Computed values

Within PBE+D3(BJ), the (11-20) surface plane of rhombohedral Sn2GeSi (R3m, #160) (d_slab = 6.3 Å, hydrogen termination) is found to have a calculated E_g (direct) of 1.393 eV.
Within DFT-HSE06, a 2D form of monoclinic BiSb3Te6 (Pm, #6) (1-layer) is found to have a calculated E_g (direct) of 1.256 eV. In the lab, bulk BiSb3Te6 (alloy, R-3m) shows a band gap of 0.17 eV (FTIR absorption edge).
The (100) surface plane of tetragonal LaCuOS (P4/nmm, #129) (d_slab = 4.0 Å) was studied in RPBE, where its calculated E_g (direct) equals 1.379 eV. In experiments on bulk LaCuOS (tetragonal layered LaCuOS-type, P4/nmm), the band gap is 3.14 eV (powder, optical absorption edge).
Within DFT-PBE, the (100) surface plane of tetragonal Si3CGe2 (I-4m2, #119) (d_slab = 5.5 Å, hydrogen termination) is found to have a calculated E_g (direct) of 0.608 eV.
monoclinic ZrTiO4 (P2/c, #13) was studied in DFT (LDA), where its calculated E_g (direct) equals 2.751 eV. Experimentally, ZrTiO4 (alloy, Pbcn) has a band gap of 3.65 eV (diffuse reflectance at room temperature).
Within HSE06@PBE, the (11-20) surface plane of trigonal Cd2HgS2Se (P3m1, #156) (d_slab = 6.4 Å) is found to have a calculated E_g (direct) of 2.107 eV.
Within DFT-r2SCAN, the (11-20) surface plane of trigonal GaAlNAs (P3m1, #156) (d_slab = 5.4 Å) is found to have a calculated E_g (direct) of 1.153 eV.
Within HSE06@PBE, the (11-20) surface of KSr2AsI2 (P-6m2) (4.5 Å film) is found to have a calculated E_g (direct) of 1.847 eV.
Within HSE06@PBE, tetragonal Ga2AlSb3 (I-4m2, #119) is found to have a calculated E_g (direct) of 0.947 eV.
Within GLLB-SC, the (11-20) surface plane of rhombohedral HgZnS2 (R3m, #160) (d_slab = 4.0 Å) is found to have a calculated E_g (direct) of 3.321 eV.
The (11-20) surface plane of rhombohedral InAlPAs (R3m, #160) (d_slab = 12.4 Å) was studied in DFT-r2SCAN, where its calculated E_g (direct) equals 1.562 eV.
A 2D form of monoclinic ZrTiP2Cl2 (Pm, #6) (1-layer) was studied in DFT (LDA), where its calculated E_g (direct) equals 1.636 eV.
The (010) surface plane of monoclinic GaAl3As3Sb (Cm, #8) (d_slab = 10.2 Å) was studied in DFT (LDA), where its calculated E_g (direct) equals 0.925 eV.
monoclinic Ga2AsP (Cm, #8) was studied in rSCAN, where its calculated E_g (direct) equals 1.375 eV. As measured, GaP0.5As0.5 (alloy, F-43m) has a smallest direct gap of 2.04 eV (polycrystal, 1e+17 carriers per cm³, 300 K, electroreflectance).
Within PBEsol+SOC, the (0001) surface plane of Te-I (d_slab = 6.0 Å) is found to have a calculated E_g (direct) of 0.339 eV. Experimentally, bulk Te (P3121) has a band gap of 0.33 eV.
Within WC, trigonal CdZnTe2 (P3m1, #156) is found to have a calculated E_g (direct) of 0.659 eV.
The (10-10) surface plane of wurtzite AlP (P63mc, #186) (d_slab = 10.1 Å) was studied in vdW-DF-cx, where its calculated E_g (direct) equals 1.927 eV. Measurements on bulk AlP (cubic, F-43m) find a smallest direct gap of 3.6 eV (4.2 K, at Γ point).
Within DFT-PBE, MgHgZnTe3 (P3m1) is found to have a calculated E_g (direct) of 0.718 eV.
Within HSE06@PBE, a 2D form of rhombohedral Sb2Se2Te (R3m, #160) (2L) is found to have a calculated E_g (direct) of 0.628 eV.
Within DFT-r2SCAN, the (100) surface plane of tetragonal GeSi5 (I-4m2, #119) (d_slab = 7.7 Å, hydrogen termination) is found to have a calculated E_g (direct) of 1.409 eV.
Within DFT-PBE, the (001) surface plane of monoclinic InTaS2Se2 (P21/c, #14) (d_slab = 9.5 Å) (remark: doubtful: the gap is so narrow that the bands may be crossed or inverted) is found to have a calculated E_g (direct) of 0.467 eV.
Within DFT-PBEsol, rock-salt NaBr (Fm-3m) is found to have a calculated E_g (direct) of 3.937 eV. In experiments on it, the band gap is 7.1 eV.
The (10-10) surface plane of hexagonal CdS (d_slab = 7.3 Å) was studied in HSE06@PBE, where its calculated E_g (direct) equals 2.461 eV. When bulk CdS (P63mc) is measured, the band gap is 2.4 eV (bulk).
Within DFT-PBE, the (110) surface plane of gray tin (Sn) (d_slab = 11.8 Å, hydrogen termination) is found to have a calculated E_g (direct) of 0.498 eV. In experiments on bulk Sn (α (gray tin), Fd-3m), the band gap is 0.0 eV (zero-gap).